Calculated properties

With GGA-PBEsol, we obtain for CaCd₂Sb₂ (P3̄m1) a density ρ of 6.047 g/cm³, a nearest-neighbor distance averaged over all atoms of 2.931 angstrom, an a of 4.638 angstrom, a c-axis length of 7.496 angstrom and an average of the 4 shortest interatomic distances from the Cd site of 2.887 angstrom. In experiments on it, a = 4.649, c = 7.597 Å (diffraction).
With GGA-PBEsol, we obtain for LaMnSi (P4/nmm) (spins alternating (100) planes) a density ρ of 6.083 g/cm³ and a nearest-neighbor distance averaged over all atoms of 2.646 angstrom.
With GGA-PBEsol, we obtain for Mg2CrSeO8 (Amm2) a density ρ of 3.506 g/cm³, a nearest-neighbor distance averaged over all atoms of 1.715 angstrom, an a of 6.449 angstrom, a b of 5.456 angstrom, a c-axis length of 8.280 angstrom and an average of the 4 shortest interatomic distances from the Se site of 1.665 angstrom.
Calculations on HfZr₃O₈ (C2/m) with r²SCAN yield a density ρ of 6.291 g/cm³, a nearest-neighbor distance averaged over all atoms of 2.090 angstrom, an a of 9.710 angstrom, a b of 6.493 angstrom, a c-axis length of 4.858 angstrom and an interaxial angle β in the conventional cell of 90.07 degrees.
Calculations on InAl5As6 (P31m) with GGA-PBE yield a density ρ of 3.963 g/cm³, a nearest-neighbor distance averaged over all atoms of 2.493 angstrom, an a of 7.090 angstrom, a c-axis length of 6.731 angstrom and an average As-site bond length (first coordination sphere) of 2.508 angstrom.
Calculations on Ga₂AlAs₃ (R3) with GGA-PBE yield a density ρ of 4.570 g/cm³, a nearest-neighbor distance averaged over all atoms of 2.483 angstrom, an a of 7.015 angstrom, a c-axis length of 20.01 angstrom and an average of the 4 shortest interatomic distances from the As site of 2.487 angstrom.
Calculations on Pd3AgAuIn (P3m1) with GGA-PBEsol yield a density ρ of 12.68 g/cm³, a nearest-neighbor distance averaged over all atoms of 2.736 angstrom, an a of 4.500 angstrom, a c-axis length of 5.518 angstrom and an average of the 14 shortest interatomic distances from the Au site of 2.937 angstrom.
With GGA-PBEsol, we obtain for Mn₂OS (P6̄m2) (at 10 GPa) (remark: doubtful) a density ρ of 6.482 g/cm³.